Li2Sr8B20O36(B2O5)(OH)2 (P-1): calculated and measured properties

Volume: calculated: r2SCAN 10.37 Å³/atom | experiment: 10.34 Å³/atom (293 K, diffraction)